Simulation summary

With r2SCAN+rVV10, we obtain for AgBO4Si in R-3m, rhombohedral a ρ of 4.40 g cm⁻³, a decomposition energy (negative if stable) of 53 meV per atom and a cohesive energy (E_coh) of 5.90 eV atom⁻¹.

With r2SCAN meta-GGA, we obtain for Be4MgO5 in Cmc21, orthorhombic a magnetization M of 0.00 μB/atom.

With r2SCAN meta-GGA, we obtain for CaCl3K in Cmcm, orthorhombic a V/N of 27.6 Å³/atom.

Calculations on Mn7O12Th in Pm, monoclinic with r2SCAN meta-GGA yield a maximum on-site magnetic moment of 4.20 μ_B, a magnetic polarization J of 0.50 T, a magnitude of the spin polarisation P at the Fermi energy of 100 % and an energy gain of the FM state over the most stable alternative spin configuration of -28 meV per magnetic atom.

With r2SCAN meta-GGA, we obtain for KVF3 in P63/mmc a ρ of 3.24 g cm⁻³, a decomposition energy (negative if stable) of 100 meV per atom and a cohesive energy (E_coh) of 4.63 eV atom⁻¹.

With HSE06 hybrid DFT, we obtain for BiCsF6 in R-3, rhombohedral a calculated direct gap Eg^dir of 5.69 eV, a ρ of 4.61 g cm⁻³ and a decomposition energy (negative if stable) of -141 meV per atom.

Calculations on FeLa3Sb6 in C2/m, monoclinic with r2SCAN meta-GGA yield an E_form of -0.90 eV atom⁻¹.

Calculations on CoIMn in F-43m, cubic with r2SCAN+rVV10 yield a V/N of 17.2 Å³/atom.

Calculations on H4P4Ru in C2221, orthorhombic (start: r²SCAN) with G₀W₀@r2SCAN yield a lowest direct QP gap from one-shot GW starting from r2SCAN of 2.57 eV and a smallest vertical gap minus band gap by single-shot GW on r2SCAN orbitals of 0.11 eV.

With r2SCAN+rVV10, we obtain for Ca(OH)2 in P-3m1 (orbitals: Ca H O) a Ca s-orbital character of the CBM in the freestanding monolayer of 28 %, a contribution of calcium d orbitals to the bottom of the conduction band of an isolated single layer of 5 %, a H s-orbital character of the CBM in the freestanding monolayer of 19 %, an O s-orbital character of the CBM in the freestanding monolayer of 11 % and an O p contribution to the monolayer conduction band minimum of 3 %.

Calculations on La2Mn2O5 in Cmcm, orthorhombic with r2SCAN+U yield a V/N of 14.4 Å³/atom.

Calculations on As2CsF7 in P-1, triclinic with r2SCAN meta-GGA yield an E_form of -2.45 eV atom⁻¹.

Calculations on matlockite-type BrCaF with HSE06 hybrid DFT yield a calculated band gap Eg of 6.37 eV.

With r2SCAN meta-GGA, we obtain for BO3Y in C2221, orthorhombic a high-frequency dielectric constant ε∞ (r2SCAN) of 3.76.

Calculations on Cl2Cs2I4Th in I4/mmm, tetragonal with r2SCAN+rVV10 yield an E_form of -1.93 eV atom⁻¹.

Calculations on InPS4 in I-4, tetragonal with DFT (PBE) yield a magnetization M of 0.00 μB/atom.

With HSEsol, we obtain for ZnSiP2 in Pna21 a magnetization M of 0.00 μB/atom.

With GLLB-SC, we obtain for BaTe2 in I4/mcm, tetragonal a calculated GLLB-SC direct–fundamental gap difference of 0.75 eV.

With DD-RSH-CAM with spin-orbit coupling, we obtain for Ca2Te5Y2 in R-3m, rhombohedral a calculated band gap Eg of 1.80 eV.

Calculations on Bi2TiO5 in Cmc21 with DFT (PBE) yield a magnetization M of 0.00 μB/atom.

Calculations on GePtSc in F-43m, cubic with r2SCAN meta-GGA yield a V/N of 19.4 Å³/atom.

Calculations on La5Mg3 in Cmmm, orthorhombic with DFT (PBE) yield an E_form of -0.03 eV atom⁻¹.

Calculations on BaO3Pt in P63/mmc, hexagonal with DFT (PBE) yield an E_form of -1.50 eV atom⁻¹.

Calculations on Li2Se4W in I-42m, tetragonal with r2SCAN meta-GGA yield a high-frequency dielectric constant ε∞ (r2SCAN) of 4.66.

With r2SCAN+rVV10, we obtain for AlCu2PSe4 in I-4, tetragonal a calculated band gap Eg of 0.39 eV.

Calculations on Ga9Ir2Np3 in I4/mmm, tetragonal with r2SCAN meta-GGA yield an E_form of -0.50 eV atom⁻¹.

Calculations on B2CoMgNi2 in P62, hexagonal with r2SCAN meta-GGA yield a ρ of 6.31 g cm⁻³, a decomposition energy (negative if stable) of -12 meV per atom, a cohesive energy (E_coh) of 5.03 eV atom⁻¹ and a DOS at EF of 0.32 per eV per atom.

With DFT (PBE), we obtain for LuO2SSb in P2/c, monoclinic an E_form of -2.06 eV atom⁻¹.

With DFT (PBE), we obtain for AuCsSe3 in C2/c, monoclinic a V/N of 34.9 Å³/atom. When AuCsSe3 (C2/c) is measured, the volume is 31.67 Å³/atom (diffraction).

Calculations on Ga2Mn2Th in I4/mmm, tetragonal with r2SCAN meta-GGA yield a V/N of 19.2 Å³/atom.

Calculations on Lu2O2Te in P-3m1, trigonal with r2SCAN+rVV10 yield an E_form of -3.13 eV atom⁻¹.

Calculations on Bi2O4SeTh in P4/mmm, tetragonal with r2SCAN+rVV10 yield a ρ of 9.63 g cm⁻³, a decomposition energy (negative if stable) of 36 meV per atom and a cohesive energy (E_coh) of 5.46 eV atom⁻¹.